Computed values

Crystal, Space group, Functional, Bulk modulus [GPa], experiment
Y-123 (Ba2YCu3O7), -, DFT-PBEsol, 132, "bulk modulus = 72.5 GPa (200 K, bulk YBCO with microcracks)"
CsCl-type TiFe, -, rVV10, 195, -
rock-salt SrSe, Fm-3m, rVV10, 44, "bulk modulus = 43 GPa (NaCl type, mean cation polyhedral modulus, equals crystal's by symmetry)"
wolframite InNbO4, -, SCAN, 180, bulk modulus = 179 GPa (wolframite)
chalcopyrite CuInSe2, -, vdW-DF3-opt2, 58, bulk modulus = 48 GPa (chalcopyrite)
cubic Ag, Fm-3m, BEEF-vdW, 74, "bulk modulus = 102 GPa (fcc, 298 K, from elastic constants)"
rutile MgF2, P42/mnm, SCAN, 110, "bulk modulus = 100.13 GPa (rutile, single crystal, 293 K, isothermal, Hill average from single-crystal constants, ultrasonic pulse)"
hcp Cd, P6_3/mmc, "RPBE, Reuss's bound, as under hydrostatic pressure", 28, bulk modulus = 46.7 GPa (hcp)
mullite-type Bi2Ga4O9, -, vdW-DF2, 82, bulk modulus = 102 GPa (synchrotron powder XRD in diamond anvil cell)
diamond cubic Si, Fd-3m, r2SCAN+D3, 98, bulk modulus = 98.8 GPa (isothermal)
monoclinic CaB3O3(OH)5·4H2O, P2_1/c, MS2, 28, -
KAl3(SO4)2(OH)6, R-3m, BEEF-vdW, 50, -